Experiment gives GeO2 (P3221) a band gap of 6.6 eV (hexagonal, quartz type). With GW (G0W0@PBEsol), we obtain for alpha-quartz GeO2 a calculated direct band gap of 6.023 eV.
In the lab, unstrained InTe (tetragonal TlSe-type, I4/mcm) shows a band gap of 0.4 eV (77 K, scanning tunnelling spectroscopy). Calculations on InTe (P-6m2) (on the lattice of InSe) with HSE06@PBE yield a calculated direct band gap of 1.671 eV.